First-principles data

Formula & Symmetry & Case & Functional & Result & expt. \\
\hline
V$_{10}$PtRh & Pmma & 2/2 superlattice & r2SCAN & mean nearest-neighbour (NN) distance of platinum for a coordination number of 8 2.614 Å & - \\
MgVIrZn & F$\bar{4}$3m & - & PBEsol & optical reflectivity at a wavelength of 589 nm 58.85 %; n(589 nm) 2.729; k at 589 nm 3.552; n(193 nm) 1.294; k at 193 nm 1.911 & - \\
InSn & P$\bar{3}$m1 & 2/2 superlattice & vdW-DF3-opt1 & density of states N(E) averaged over approximately E$_{F}$ ± 0.4 eV 0.537 states/eV per atom & - \\
YGaCO & P6$_{3}$mc & - & RPA@r2SCAN & E$_{f}$ -1.58 eV atom⁻¹ & - \\
V$_{2}$B$_{3}$ & Cmcm & - & r2SCAN & density of states N(E) averaged over approximately E$_{F}$ ± 0.4 eV 0.378 states/eV per atom & - \\
Zr$_{2}$CoNiGe$_{2}$ & Pmc2$_{1}$ & 1/1 superlattice & HSE06 & calculated bandgap 0.00 eV & - \\
CdHgO$_{2}$ & Pmma & 1/1 superlattice & rev-vdW-DF2 & calculated bandgap 0.00 eV & - \\
3R-tantalum diselenide & - & - & LDA & density of states N(E) averaged over approximately E$_{F}$ ± 0.4 eV 0.654 states/eV per atom & - \\
Pb3SnSe2S2 & Pmm2 & 2 + 2 superlattice & r2SCAN & mean nearest-neighbour (NN) distance of selenium for a coordination number of 6 3.051 Å & - \\
simple hexagonal tin & - & - & PBEsol & calculated bandgap 0.00 eV & Sn (α): band gap 0.0 eV (300 K, direct) \\
HfCoB$_{3}$ & Cmcm & - & PET-OMat-S (machine-learned potential) & V/N 9.2 Å³ per atom & - \\
TaMoCoRh & Pmmm & - & r2SCAN+rVV10 & E$_{f}$ -0.13 eV atom⁻¹ & - \\
HfTiAg$_{2}$ & P2$_{1}$/m & 2/2 superlattice & PBEsol & V/N 17.9 Å³ per atom & - \\
Y$_{2}$Hf$_{4}$C$_{3}$N$_{3}$ & P2/c & 2/2 superlattice & PET-OMat-S (machine-learned potential) & G$_{VRH}$ 155.1 GPa; polycrystalline Young's modulus (Hill) 371.4 GPa; ν$_{H}$ 0.198; longitudinal sound velocity v$_{l}$ (polycrystalline) 6.336 km/s; speed of sound (shear waves, polycrystal) 3.889 km/s; Θ$_{D}$ (elastic) 542.3 K & - \\
AgNiIn$_{2}$ & P$\bar{6}$m2 & - & MACE-MPA-0 (machine-learned potential) & E$_{f}$ 0.06 eV atom⁻¹ & - \\
RuSn$_{2}$ & I4/mcm & - & MACE-MPA-0 (machine-learned potential) & V/N 19.8 Å³ per atom & volume 19.37 Å³/atom (diffraction) \\